We ran HSE06 on Sr2La2MgZr3O12 (space group P1) (temperature: 300) and found that its lattice thermal conductivity (LTC) along the highest-LTC direction, HSE06-BTE, 300 K is 3.18 W/mK, its directionally averaged lattice thermal conductivity κ$_{L}$ of the isotopically pure crystal at 300 K from the HSE06 phonon BTE is 3.02 W/mK, its 4ph share of the total scattering rate of heat-carrying phonons at 300 K (HSE06 phonon BTE) is 7.4 %, its Λ$_{50}$ at 300 K (phonon BTE, HSE06) is 50.0 nm, its HSE06 lattice thermal conductivity in the a direction at 300 K from the phonon BTE is 2.74 W/mK and its lattice thermal conductivity along the b axis at 300 K from the Boltzmann transport equation with HSE06 is 3.15 W/mK.
When In$_{2}$Mg$_{2}$SeS$_{4}$ (space group P-3m1) is calculated with r²SCAN+rVV10, the formation energy from the elements is -1.12 eV/atom.
When ErTlS$_{2}$ (space group R-3m) is calculated with r²SCAN (remark: 4f moments left out), the magnetic moment per atom is 0.00 μB/atom.
When Zn$_{2}$SrAs$_{2}$ (space group P-3m1) is calculated with HSE06, the HSE06 lattice thermal conductivity in the a direction at 300 K from the phonon BTE is 5.10 W/mK, the lattice thermal conductivity along the b axis at 300 K from the Boltzmann transport equation with HSE06 is 5.10 W/mK, the κ$_{L}$ along c at 300 K (HSE06, phonon BTE) is 3.32 W/mK, the Λ$_{50}$ at 300 K (phonon BTE, HSE06) is 40.5 nm, the directionally averaged lattice thermal conductivity κ$_{L}$ of the isotopically pure crystal at 300 K from the HSE06 phonon BTE is 4.55 W/mK and the 4ph share of the total scattering rate of heat-carrying phonons at 300 K (HSE06 phonon BTE) is 6.5 %.
We ran phonons at Γ and the response to a field (r²SCAN+rVV10) on CuNa$_{2}$As (space group Cmcm) and found that its AMSET input static dielectric constant ε$_{0}$ is 14.7 and its effective polar phonon frequency in energy units is 23 meV.
We ran HSE06 with spin-orbit coupling where it matters, averaged at 300 K, over all directions on CuAu-ordered GaAlAs2 (space group P-4m2) and found that its direction-averaged hole mass from HSE06 is 0.47 m_0.
When Ga$_{2}$GeTe (space group I-42d) is calculated with Boltzmann equation in r²SCAN+rVV10, the off-diagonal fraction κ$_{OD}$/κ$_{L}$ at 300 K (BTE, r2SCAN) is 1.39 %, the ratio of κ$_{L}$ in the most conductive direction to that in the least conductive at 300 K (Boltzmann transport, r²SCAN) is 1.16, the lowest directional κ$_{L}$ at 300 K (r2SCAN, phonon BTE) is 9.57 W/mK, the average phonon broadening relative to mode frequency at 300 K from the BTE with the r2SCAN functional is 0.90 % and the average lattice thermal conductivity at 300 K (r2SCAN+rVV10) is 10.56 W/mK.
We ran r²SCAN on CoAsS (space group Pca2$_{1}$) and found that its elastic shear modulus is 120 GPa and its modulus of elasticity is 282 GPa.
We ran HSE06 on BaC$_{4}$O$_{4}$ (space group I4/mcm) and found that its calculated E$_{g}$ is 4.15 eV.
Measurements on DyKS2 (R-3m) find a volume of 25.68 Å³/atom (294 K, diffraction). When DyKS$_{2}$ (space group R-3m) is calculated with r²SCAN, the volume is 25.8 Å^3/atom.
When AuLaCa$_{2}$F$_{8}$ (space group I4/mmm) (temperature: 300) is calculated with Boltzmann equation in the hybrid HSE06, the average fractional linewidth Γ/ω at T = 300 K from the HSE06 phonon BTE is 10.70 %.
We ran r²SCAN+rVV10 on TiTe$_{4}$ (space group P4/mcc) and found that its elastic shear modulus is 23 GPa and its modulus of elasticity is 57 GPa.
We ran r²SCAN on NbMoGaC (space group P63mc) (spin-orbit: if heavy) and found that its logarithmic average phonon frequency ω$_{log}$ in r2SCAN, including any spin-orbit correction is 24.0 meV, its clean-limit λ$_{L}$ (r2SCAN, SOC-corrected where applicable) is 58 nm, its ξ$_{clean}$ (r²SCAN, incl. spin-orbit coupling correction, if any) is 41 nm, its superconducting gap variation across the Fermi surface (r2SCAN, SOC-corrected where applicable) is 57 % and its product λ⟨ω²⟩ of EPC constant and mean square phonon frequency in r2SCAN, with any SOC correction is 1071 meV².
When Rb$_{2}$Te$_{2}$ (space group Pbam) is calculated with vdW-DF-cx, the formation energy from the elements is -0.86 eV/atom.
When Sc7Pt2Te2 (space group Imm2) is calculated with r²SCAN+rVV10 (remark: the magnetic order is undecided), the site magnetic moment (max.) is 0.12 μB, the saturation magnetic polarisation J$_{s}$ is 0.03 T and the absolute value of the spin polarization at E$_{F}$ is 7 %.
When Ga$_{2}$Sr$_{4}$O$_{7}$ (space group P2$_{1}$/c) is calculated with r²SCAN, the formation energy from the elements is -2.71 eV/atom.